Ti3VO8 in Cm, #8, (001) biaxial strain, ε = +1%; DFT (PBEsol); net moment: 0.08 μB per atom
NiO, 2D form, fixed SnO cell; DFT (PBEsol); net moment: 0.11 μB per atom
Cr2HfZrN4 in Cmmm, #65, (001) biaxial strain, ε = -3%; DFT (PBE); net moment: 0.69 μB per atom
FePO4 in Cmcm, +1% biaxial strain in the (001) plane; DFT (PBE); net moment: 0.81 μB per atom
Ba2FeTaO6 in P4/mmm, #123, (001) biaxial strain, ε = -1%; rev-vdW-DF2+U (remark: not the ground state); net moment: 0.50 μB per atom
Cr2I2ClBr3, 2D form; SCAN; net moment: 0.75 μB per atom
FeCoPtNi in Pmmm, #47, (010) biaxial strain, ε = -2.4%; DFT (PBEsol); net moment: 1.37 μB per atom [experiment: unstrained FeCoPtNi (alloy, Fm-3m): saturation moment per atom 1.452 μB (50 K, isothermal magnetization)]
MoVS4 in P-6m2, #187, (0001) biaxial strain, ε = +3%; DFT-LDA; net moment: 0.05 μB per atom
Li2WNi3O8 in P63mc, #186; r2SCAN meta-GGA; net moment: 0.29 μB per atom
CuF in I4/mmm, #139; HSE06 hybrid DFT; net moment: 0.00 μB per atom
Fe4STe3 in Pmm2, #25, (100) biaxial strain, ε = -1%; optB88-vdW; net moment: 0.61 μB per atom
Heusler Ni2MnGe in Fm-3m, #225; MS2; net moment: 1.04 μB per atom
CaTi3O6 in P4/mmm, #123; DFT (PBEsol); net moment: 0.19 μB per atom
TaCr6Sn2Ge4 in P6/mmm, #191; DFT (PBE); net moment: 0.00 μB per atom
grattarolaite (Fe3PO7) in R3m, +2.4% biaxial strain in the (0001) plane, other dimensions held; DFT (PBE) (remark: not the ground state); net moment: 1.36 μB per atom
IrCo3 in Pmm2, #25; BLYP; net moment: 1.32 μB per atom